According to BEEF-vdW, Co<sub>4</sub>Al<sub>3</sub>Ge [P4/mmm, no. 123] (biaxial ε<sub>∥</sub> = -3%, (001) plane) has a mean atomic volume of 11.5 Å3/atom.
At the r2SCAN+rVV10 level, C15 NbCr2 [Fd-3m] (+1.5% biaxial strain in the (001) plane) shows a mean atomic volume of 13.8 Å3/atom. As measured, unstrained NbCr2 (Fd-3m) has a volume of 14.13 Å³/atom (diffraction).
At the SevenNet-0 (machine-learned potential) level, Pt4Pd3Al [I4/mmm] shows a mean atomic volume of 15.4 Å3/atom.
According to PET-OMAD-S (machine-learned potential), SrPd2GeP [I4mm] has a mean atomic volume of 18.2 Å3/atom.
According to MACE-MPA-0+D3(BJ) (machine-learned potential), ZnBiI [Cmcm, no. 63] (+1.6% strain applied along the [001] axis) has a mean atomic volume of 34.4 Å3/atom.
According to LDA, Cu2ZnSiS4 [Pc] has a mean atomic volume of 17.1 Å3/atom. Experimentally, Cu2ZnSiS4 (Pmn21) has a volume of 18.26 Å³/atom (296 K, diffraction).
According to MACE-MPA-0 (machine-learned potential), kesterite-type Cu<sub>2</sub>ZnGeTe<sub>4</sub> (biaxial ε<sub>∥</sub> = -0.5%, (001) plane) has a mean atomic volume of 28.2 Å3/atom.
At the rVV10 level, Ta<sub>2</sub>NbSe<sub>6</sub>H<sub>3</sub> [Cm, no. 8] shows a mean atomic volume of 17.5 Å3/atom.